Computed values

yttrium monochloride, two-dimensional crystal / PBE+D3(BJ) / work function: 4.77 eV
AlAs4Ga2Sc (Pc, No. 7), superlattice, 2/2 stacking / PBE / formation energy: -0.47 eV/atom
AgAl2Cu2Ni (P4mm, No. 99), superlattice, 1/1 stacking / PBE / volume: 13.5 Å³/atom
titanium mononitride (P63/mmc, No. 194) / PBE / volume: 9.6 Å³/atom [lab value: TiN (Fm-3m): volume 9.49 Å³/atom (diffraction)]
NbS2Se2W (Pm, No. 6) / r2SCAN+D3(BJ) / volume: 20.0 Å³/atom
Ag2InSn (P2/m, No. 10), superlattice, 1/1 stacking / PBE / density of states within about 0.4 eV of the Fermi level: 0.332 states/eV per atom
Ru4Zn2SnGe (P4/mmm), 2 + 2 superlattice / PBEsol / density of states within about 0.4 eV of the Fermi level: 0.934 states/eV per atom
CoNiTa4 (P4/mmm, No. 123), superlattice, 1/1 stacking / revTPSS / magnetic moment: 0.21 μB/atom
SeTeW (P63mc, No. 186) / rev-vdW-DF2 / lattice constant a: 3.423 Å / lattice constant c: 13.58 Å / density: 9.408 g/cm³ / mean distance to the nearest neighbour: 2.617 Å / mean distance from W to its 6 nearest neighbours: 2.647 Å
GeMoSiTi (P-6m2, No. 187), superlattice, 4/4 stacking / r2SCAN / calculated band gap: 0.00 eV
Co6MoW (P-6m2, No. 187) / PBE / density of states within about 0.4 eV of the Fermi level: 0.893 states/eV per atom / spin polarisation near the Fermi level: -5.17 % / largest spin moment on one atom: 0.383 μB
Cu2GaO4Sc (P-6m2, No. 187), superlattice, 2/2 stacking / PBEsol / volume: 11.8 Å³/atom